First-principles data

- cerium oxyfluoride (CeOF) (P4/nmm): r2SCAN V/N 15.5 A^3/atom
- Ti3CuP2 (Pmc21): r2SCAN V/N 14.0 A^3/atom
- Mn2FeAs (Cmcm): r2SCAN V/N 14.1 A^3/atom
- BaSrIn2Ge2 (barium strontium indium germanide) (P6_3/mmc): r2SCAN V/N 29.6 A^3/atom
- Mn2Pt3(CN)6 (R-3): PBEsol V/N 13.1 A^3/atom
- calcium diantimonide (CaSb2) (P2_1/m): r2SCAN V/N 29.4 A^3/atom
- C15 YNi2: PBE V/N 15.5 A^3/atom [experimental value: volume 15.04 Å³/atom (diffraction)]
- intermetallic Nb3Co2Ni4Ga3 (P-3m1), without spin polarization: PBE V/N 13.3 A^3/atom
- Li4Ba3As4 (lithium barium arsenide) (Immm): HSEsol V/N 23.4 A^3/atom
- RbAgF4 (I4/mcm): r2SCAN V/N 18.2 A^3/atom
- manganese(III) arsenate (MnAsO4) (C2/c): r2SCAN V/N 11.8 A^3/atom [experimental value: MnAsO4 (P21/c): volume 11.89 Å³/atom (293 K, diffraction)]
- intermetallic NbGa5 (P4/mmm): PBE V/N 17.4 A^3/atom
- OsSeI (P-3m1), without spin polarization: optB86b-vdW V/N 24.8 A^3/atom
- Li2ZnB2O5 (Pna21): HSE06 V/N 7.9 A^3/atom
- intermetallic Ta3Co (Fm-3m): PBE V/N 16.2 A^3/atom
- LaMn2Ge2 (I4/mmm): r2SCAN V/N 19.7 A^3/atom
- Na2MnP (sodium manganese phosphide) (P4/nmm): r2SCAN V/N 22.9 A^3/atom
- intermetallic FeCoIrGa (F-43m): r2SCAN V/N 12.8 A^3/atom
- intermetallic ScMn3FeIr5 (I4_1md): r2SCAN V/N 14.2 A^3/atom
- MnFe2IrO8 (manganese iron iridium oxide) (Imm2): r2SCAN V/N 9.9 A^3/atom
- intermetallic NbNi4Ga3 (Im-3m): PBE V/N 13.1 A^3/atom
- Rb3Mn2F9 (C2): r²SCAN+U+rVV10 V/N 15.8 A^3/atom
- ReRuSiP (Pmc2_1): r2SCAN V/N 13.6 A^3/atom
- YPaO4 (yttrium protactinium oxide) (I4_1/amd): r2SCAN V/N 12.9 A^3/atom